First-principles data

a hydrogen-like model (on r2SCAN's band mass) gives interstitial lithium (Liᵢ) in Bi₂Ti₄O₁₁ (bismuth tetratitanate) (space group #12) (remark: a hydrogen-like estimate) a position of the defect's donor level below E_CBM of 0.00 eV and a deepest defect energy level (above the VBM or below the CBM, whichever is closer) of 0.00 eV.
r2SCAN meta-GGA gives the manganese iron cobalt silicide MnFeCo₃Si (space group #156) a maximum atomic magnetic moment μ_max of 3.22 Bohr magnetons, a saturation magnetisation μ_0M_s of 1.75 T, a Fermi-level spin polarization magnitude of 100 % and a lowest energy among non-FM spin configurations, referenced to FM of 131 meV per magnetic atom.
r2SCAN meta-GGA gives the zinc tantalum oxide Zn₄Ta₂O₉ (space group #15) a formation enthalpy of -2.3 eV atom⁻¹.
r2SCAN meta-GGA predicts that the tantalum vanadium oxide TaVO₅ (space group #85) has a bulk modulus B0 of 53 GPa.
r2SCAN meta-GGA gives Ir6BeGa4Al (space group P4mm) a volume of 13 Å³ per atom.
r2SCAN meta-GGA gives Co2Si (space group I4/mcm) a magnetization M of 0.0 μ_B/atom.
r2SCAN meta-GGA gives CaO (burnt lime) (space group #123) a theoretical density of 3.18 g/cm^3, an energy above the lowest-energy combination of other phases of 83 meV per atom and an E_coh of 5.60 eV atom⁻¹. Experiment gives CaO (Fm-3m) a cohesive energy of 1061 kJ/mol. Experiment gives CaO (cubic, Fm-3m) a density of 3.34 g/cm³ (298 K).
r2SCAN meta-GGA predicts that the Ho-Ir compound HoIr (space group #221) (remark: 4f moments left out; the magnetic order is undecided) has a maximum atomic magnetic moment μ_max of 0.19 Bohr magnetons, a saturation magnetisation μ_0M_s of 0.00 T, a Fermi-level spin polarization magnitude of 0.00 % and a lowest energy among non-FM spin configurations, referenced to FM of -3 meV per magnetic atom.
GGA-PBEsol gives Ba4 Cu5 La2 O14 Ta1 (space group #127) a theoretical density of 7.04 g/cm^3, an energy above the lowest-energy combination of other phases of -2 meV per atom and a DOS at the Fermi level of 0.26 per eV per atom.
r2SCAN+rVV10 gives As1 Ca1 Na1 O4 (space group #63) (remark: or more) a largest principal effective mass of holes of 50 m_0.
r2SCAN, without spin-orbit coupling, averaged at 300 K, over all directions gives AgGaSi3H2Br3 (space group P-1) a direction-averaged hole mass of 0.54 m_0.
r2SCAN meta-GGA predicts that PaP₂ (protactinium diphosphide) (space group #129) has a volume of 20 Å³ per atom.
r2SCAN+U gives WO3 (space group P-421m) a G of 71 GPa and a modulus of elasticity in tension of 184 GPa.
r2SCAN meta-GGA predicts that the Mn-Ir-Ga compound Mn₂Ir₃Ga (space group #123) has a magnetization M of 0.0 μ_B/atom.
r2SCAN+rVV10, Reuss's bound at 300 K predicts that Fe2 Ru8 Si3 Sn2 Ti5 (space group #12) has a Reuss bulk modulus KR at 300 K (r2SCAN) of 240.1 GPa.
HSE06 hybrid DFT predicts that CoSbS (space group P213) has a theoretical Eg of 1.4 eV. In experiments on CoSbS (pararammelsbergite type, Pbca), the band gap is 0.5 eV (thermal gap, from data above 600 K, resistivity vs temperature).
r2SCAN meta-GGA gives Mg3Hg2Be5F20 (space group Fddd) a magnetization M of 0.0 μ_B/atom.
HSE06 hybrid DFT predicts that Mo1 S2 Se2 W1 (space group #187) has a theoretical Eg of 0.9 eV. Measurements on Mo1 S2 Se2 W1 (alloy, P63/mmc) find an optical gap of 1.74 eV (nanostructure, UV-Vis absorbance).
r2SCAN meta-GGA gives the (111) face of barium lanthanum aluminum oxide Ba₂LaAlO₅ (space group #140) (remark: perhaps lowered by a distortion) a surface formation energy of 0.4 J/m².
r2SCAN+rVV10 gives the scandium nitride Sc₁₅N₁₇ (space group #123) a volume of 12 Å³ per atom.
band alignment (HSE06, as a correction to r2SCAN) gives the (100) surface of ScGaO3 (space group C2/m) a HSE06 conduction band offset relative to cubic SiC of 2.27 eV, an Ev(cubic SiC) − Ev at the HSE06 level of 0.83 eV and a lower of the HSE06 electron and hole injection barriers from cubic SiC at the lowest-energy surface of 0.83 eV.
HSE06 hybrid DFT gives the cesium potassium tin phosphide Cs₃KSn₄P₄ (space group #186) a theoretical Eg of 1.1 eV.
r2SCAN meta-GGA gives the (010) surface of Ca3InAs3 (space group Pnma) (remark: on (010), nearest to As and Ca) a r2SCAN activation energy for H₂ dissociation from the gas phase of 0.24 eV, an activation barrier Ea for H₂(ads) dissociation calculated with the r2SCAN functional of 0.36 eV, a H₂ dissociation TS energy (r2SCAN) of 0.24 eV and a r2SCAN energy of H₂ fragments coadsorbed on neighboring sites of 0.02 eV.
r2SCAN meta-GGA predicts that the rubidium iridium germanide RbIrGe (space group #129) has a G of 8 GPa and a modulus of elasticity in tension of 20 GPa.